DFT results

Formula  Symmetry  Case  Theory  Remark  Result  measured
In-Ga-Zn oxide (amorphous, 2:1:2 metal atomic ratio)  -  O atom (bonded to 4 In at 2.11 to 2.28 Å), defect-free, melt-quenched sample 2  HSE06 on r²SCAN geometries  such values missed their lab check; a learned potential made the glass  quadrupole coupling C_Q of ¹⁷O -1.64 MHz  -
CCC* → C2* + C* on Al-terminated γ-TiAl(110)  -  -  RPBE//rev-vdW-DF2  the surface itself rearranges; a much lower path may exist  activation barrier from the adsorbed reactant 1.73 eV  -
bare Cu(111)  -  reaction HfI4 → HfI3* + I* at a full inhibitor layer of 3-hexyne (bound by hexyne → C6H9* + ½ H2; 2.7 per nm²), less one molecule per cell,, 1.48 nm² cell  r²SCAN+rVV10  the inhibitors move aside, over an unknown barrier  Bader charge of the reacting Cu atom at the transition state 0.07 e; Bader charge of the reacting Hf atom at the transition state 1.95 e; Bader charge of the reacting I atom at the transition state -0.40 e  -
AlIr  Pm-3m, cubic  interstitial chlorine (Cl$_{\mathrm{i}}$)  LAK + defect scattering theory  not checked against measurements; may not be converged with the cell's size; spin-orbit coupling would change it  residual resistivity in the dilute limit 37.7 μΩ cm per at.%  -
single In adatom on one-layer MoS$_{2}$  -  -  HSE06+D3(BJ)//r²SCAN+rVV10  the same calculation in r2SCAN+rVV10 missed its lab check on metal adatoms; D3's coefficients switch near this geometry  adsorption energy from the free atom (negative if bound) -1.590 eV  -
IrSi(011) (Si termination, axes b < a < c) with a SiCl adlayer  -  surface cell area 1.57 nm²  r²SCAN+rVV10//rev-vdW-DF2  not checked against measurements; at best metastable in rev-vdW-DF2  mean formation energy per adsorbate (8.9 per nm², against SiH4(g), HCl(g) and H2(g)) -1.63 eV  -
W(110) (clean surface)  -  trichloro(cyclopentadienyl)hafnium adsorbed on a full inhibitor layer of aniline (bound by aniline → C6H6N* + ½ H2; 2.0 per nm²), less one molecule per cell,, 1.48 nm² supercell, gas pressure 10 Pa  transition-state theory on rev-vdW-DF2//r²SCAN+rVV10  not checked against measurements; with estimated vibrations  log10 of the equilibrium fractional coverage by the intact molecule, ignoring reactions (250 °C) 0.0  -
interstitial H in amorphous In-Zn oxide (In:Zn = 5:1)  -  174-atom sample no. 5, Fermi level at the conduction band minimum, against ½H2  r²SCAN  a learned potential made the glass; the activation energy is too high, to judge by measurements  lowest formation energy plus long-range migration barrier (charge +1) -0.34 eV  -
B/P co-doped amorphous silica (3 B and 2 P per 14 Si, Si$_{28}$B$_{6}$P$_{4}$O$_{75}$ supercell)  -  reaction Si-O + HF → Si-F + H-O of one molecule with one Si-O bond, attack at the Si of one SiO4 unit, 1.61 Å bond taken as typical, leaving O shared by 2 Si with a bridging angle of 137°  r²SCAN+rVV10  not checked against measurements; the glass is a bond-switching model  energy of the molecule beside the bond before it reacts (relative to the free gas and the empty glass) -0.31 eV  -
gas-phase reaction CH4 → CH3 + H  -  -  ωB97M-V//PBE0-D3(BJ)  -  reaction enthalpy at 298 K 438.7 kJ/mol  -
elemental silicon-I  -  interstitial iron (Fe$_{\mathrm{i}}$), spin-polarized, total moment 3 μB at charge state +1 and 2 μB at charge state 0  HISS  this level is far from its measurements; this method missed its lab check  transition level above valence band (+1/0) 1.15 eV; transition level below conduction band (+1/0) 0.27 eV  Si (Fd-3m): defect level above the valence band = 0.4 eV (single crystal, for Fe, interstitial, donor), defect level below the conduction band = 0.8 eV (for Fe, donor (+/0), interstitial)
Mo(110) (clean surface)  -  reaction Mo(cht)(CO)3 → Mo(cht)(CO)3* (between the inhibitors; Mo(cht)(CO)3 = tricarbonyl(cycloheptatriene)molybdenum) at a full inhibitor layer of ethanol (bound by EtOH → C2H5O* + ½ H2; 5.9 per nm²), 1.54 nm² supercell  rev-vdW-DF2//r²SCAN+rVV10  not checked against measurements; the inhibitors move aside, over an unknown barrier; the top may be a constrained point on the way into the layer  transition-state energy (relative to the separated reactants) 1.60 eV; activation barrier (from the adsorbed state) 2.12 eV  -
Al(CH$_{3}$)$_{2}$ClF* → Al(CH$_{3}$)ClF* + CH$_{3}$* on Al$_{3}$Ta(110)  -  -  non-spin-polarized r²SCAN+rVV10//rev-vdW-DF2 in VASP  the same calculation in rev-vdW-DF2 missed its lab check; these minima needn't be the lowest  forward barrier from the local minimum just before the transition state 0.494 eV; reverse barrier from the local minimum just after the transition state 1.083 eV  -
amorphous InGaZnO4 with 6.9 OH per nm²  -  Si atom (in C6H15O3Si; bonded to 3 O, and to O of the surface) of the adsorbed product of the step O-H* + Si(OEt)4 → O-Si(OEt)3* + EtOH, coverage 0.86 per nm²  HSE06 ΔSCF on r²SCAN+rVV10 geometries  its lab check passed, but had no case like this; one small patch, and a learned potential made the glass; the surface is metastable, as it has a lower form; the product may have lower forms  core-level Si 2p3/2 binding energy (from the vacuum level of the adsorbate-free surface, calibrated to one measured line) 106.90 eV  -
vacancy of O at the head-to-tail 90° domain wall on (011) in polar orthorhombic (Pca21) HfO2  -  a twin that exchanges b and c, by the operation (a,c,b), charge +2, defect at (0.25, 0.75, 0.75) of the non-polar parent's cell, 3-fold O site, one defect per 74 Å² of wall  r²SCAN on r²SCAN+rVV10 geometries  not checked against measurements; the periodic cell distorts the wall's potential step; a lower state, in which the wall leaves or distant rows reverse, isn't counted; the wall slides freely from some places; uncorrected for its images' field, which can attract the wall  binding energy to the wall (positive if they attract) 0.809 eV  -
Si-site-doped SiGe (F-43m) with 2.2×10²⁰ In atoms per cm³ (0.926% of that sublattice)  -  ordered alloy, periodically repeated neutral dopants, lattice constants fixed at the undoped r2SCAN values, no SOC  LAK on r²SCAN geometries  not checked against measurements  number of free holes per dopant 1  -
zinc blende Al0.75Sc0.25N with Gd on 16.7% of the cation sites  -  stress-free, one quasi-random Al28Sc12Gd8N48 cell  r²SCAN+rVV10  -  effective coordination number of Al 4.0; mean bond length of Al 1.924 Å; effective coordination number of Sc 4.0; mean bond length of Sc 2.079 Å; effective coordination number of Gd 4.0; mean bond length of Gd 2.248 Å  -
one Au atom on free-standing pristine monolayer 1T-SnS2  -  -  rev-vdW-DF2 on r²SCAN+rVV10 geometries  the same calculation in r2SCAN+rVV10 missed its lab check  binding energy (at its deepest site, against the free atom, positive if bound) 1.80 eV; energy relative to the free atom (at the transition state for passing through) 0.43 eV  -
GaN with 25% cation-site Sc doping in the layered-hexagonal (h-BN-type) phase, layers held planar  -  in-plane cell vectors of the wurtzite phase's (0001) plane scaled by +2% biaxial strain, one special quasi-random Ga$_{36}$Sc$_{12}$N$_{48}$ cell  r²SCAN+rVV10  -  volume per cation site 22.73 Å³; c/a ratio 1.419; mean in-plane stress (positive if tensile) -10.1 GPa  -
elementary step CH$_{2}$C(O)CHC(C)O* + * → CH$_{2}$C(O)CHCC* + O* on Ru(10-11)  -  -  rev-vdW-DF2  this method missed its lab check  activation barrier from the adsorbed reactant 0.97 eV  -
wurtzite ZnO  P63mc  interstitial O, charge +1, C1 symmetry, local vibrational mode: the only one, mainly a stretch of O-O  r²SCAN  its lab check passed, but had no case like this; a nearby empty level may soften the modes too much  isotope shift of the harmonic wavenumber (¹⁸O in place of ¹⁶O at the defect's O) -28.1 cm-1; isotope shift of the harmonic wavenumber (¹⁸O in place of ¹⁶O at an O 1.36 Å from the defect's O) -27.9 cm-1  -
bcc Mo(110) / D019 Al3Y(0001) junction  -  sequence from the lowest layer up, 20:4 near-coincidence of surface cells, strains within 2.4%, 24° rotation between one crystal's close-packed rows and the next's  r²SCAN  an idealized interface  interlayer spacing (between the lower Mo and the upper Al3Y) 2.33 Å; shortest Mo-Al distance (between the lower Mo and the upper Al3Y) 2.52 Å; shortest Mo-Y distance (between the lower Mo and the upper Al3Y) 2.80 Å  -
RhSi  P213  Si on Rh's site paired with interstitial Rh, lowest such form found  RPBE + dilute-defect thermodynamics with r²SCAN vibrations  not checked against measurements  log10 of the equilibrium concentration per lattice site at 400 °C (stoichiometric crystal) -30.5; log10 of the equilibrium concentration per lattice site at 400 °C (0.2 at.% excess Rh) -35.0; log10 of the equilibrium concentration per lattice site at 400 °C (0.2 at.% excess Si) -25.9  -
In-Ga-Zn oxide (amorphous, 1:3:6 metal atomic ratio)  -  O atom (neighbours Ga at 1.86 Å (which has 4 O), Ga at 1.98 Å (4 O), Zn at 2.06 Å (4 O), Zn at 2.08 Å (4 O); 3.01 Å from the defect) at an O vacancy (charge 0; the missing O was bonded to 2 Ga and 1 Zn; nearest metals Ga at 1.3 Å, Ga at 1.7 Å, Zn at 2.3 Å, Ga at 3.1 Å and Zn at 3.1 Å), 1 eV line broadening, absolute energy scale set by the measured peak of ZnO  r²SCAN with a full core hole  not checked against measurements; a learned potential made the glass  peak cross-section of the O K-edge absorption (1st of 2 peaks) 1.46 Mb; peak cross-section of the O K-edge absorption (2nd of 2 peaks) 0.99 Mb  -
substitutional Cl on the S site in a freestanding puckered SnS monolayer  -  -  HSE06  depends on the cell's size; a lower bound, as the guest's own compounds aren't counted; not checked against measurements  formation energy when neutral (Sn-rich, with Cl from Cl2 gas) -0.20 eV; formation energy when neutral (S-rich, with Cl from Cl2 gas) 0.62 eV  -
W-site Sn in free-standing 2H-WSe$_{2}$ single layer  -  -  dielectric-dependent range-separated hybrid r²SCAN  such values missed their lab check  transition level above valence band (-1/-2) 2.17 eV; transition level below conduction band (-1/-2) 0.40 eV; transition level relative to the vacuum level (-1/-2) -3.59 eV  -
rutile-phase TiO$_{2}$ with 1 substitutional Sn on the Ti sublattice per 8-formula-unit supercell  -  (110) film coherently strained to IrO$_{2}$, space group P1  GGA-PBEsol  not checked against measurements  calculated band gap 2.0 eV  -
gaseous RhH(EtCp)(NH2)  -  -  ωB97X-D3(BJ)  -  dipole moment 2.37 D  -
ZrSi$_{2}$ (zirconium disilicide)  Cmcm, orthorhombic  cell edges c, a, b in order of increasing length  r²SCAN  -  lattice constant a 3.688 Å; lattice constant b 14.865 Å; lattice constant c 3.666 Å  a = 3.698, b = 14.761, c = 3.665 Å (X-ray powder diffraction, on the paper's own axes)
the gas-phase reaction Al(N(CH3)2)2(iPr-amd) → Al(CH3CH(CH3)NC(CH2)NCH(CH3)CH3)(N(CH3)2) + HN(CH3)2  -  iPr-amd: N,N'-diisopropylacetamidinate  RPBE//PBE0-D3(BJ)  the same calculation in ωB97M-V missed its lab check on main-group barriers; the saddle lies below the separated products  activation enthalpy at 298 K (one step) 174.4 kJ/mol  -
a shorted capacitor of tetragonal (P4mm) PbTiO3 (001) between TiN(001) electrodes  -  16 cation planes thick, ending in TiO2 below and PbO above, rock-salt TiN strained to fit the film, abrupt single-domain model, polarized toward the top interface  r²SCAN+rVV10  not checked against measurements; the electrode is strained by up to 8.1%; sensitive to the k-mesh; carriers spilled into the film in r2SCAN+rVV10, so barriers and fields reflect a pinned band edge, not the interface  out-of-plane electric field in the film (negative if it opposes the polarization) -0.5 MV/cm  -
bixbyite indium sesquioxide  -  missing indium atom adjacent to a magnesium-on-indium substitution (v$_{\mathrm{In}}$–Mg$_{\mathrm{In}}$), charge 0, spin 1, on the In site with 6 O at a mean 2.18 Å and the In site with 6 O at a mean 2.19 Å, about C1 symmetry, nucleus: Mg with 5 O at 2.00 to 2.16 Å, part of the defect, 2.84 Å from the atom with the most spin  r²SCAN on HSE06 geometries  -  quadrupole coupling eQVzz/h of ²⁵Mg 8.60 MHz; net spin on the atom (in its Voronoi cell) 0.002 electrons  -